Simulation summary

BEEF-vdW gives FrPdH in Cmcm a cell volume per atom of 30.0 Å^3/atom. LDA predicts that B3As2Sb in P-4m2 has a cell volume per atom of 14.9 Å^3/atom. Measurements on Ca2SiO4 (P21/c) find a volume of 12.36 Å³/atom (diffraction). LDA gives Ca2SiO4 in P21/m (remark: doubtful) a cell volume per atom of 12.4 Å^3/atom. HSE06 gives Sc2SeO in R-3m a cell volume per atom of 15.2 Å^3/atom.